Simulation summary

- CrB-type TaB, biaxial ε_∥ = -0.8%, (001) plane: DFT (PBEsol) volume 11.0 Å³/atom; vs experiment: unstrained TaB (Cmcm): volume 11.21 Å³/atom (diffraction)
- rhombohedral SnSiGe2 (space group R3m), at a pressure of 2 GPa: DFT (PBEsol) volume 24.0 Å³/atom
- VPd3 (space group Pm-3m): DFT (PBEsol) volume 14.1 Å³/atom; vs experiment: VPd3 (I4/mmm): volume 14.34 Å³/atom (diffraction)
- KGeAs (space group P63mc): DFT (PBEsol) volume 26.6 Å³/atom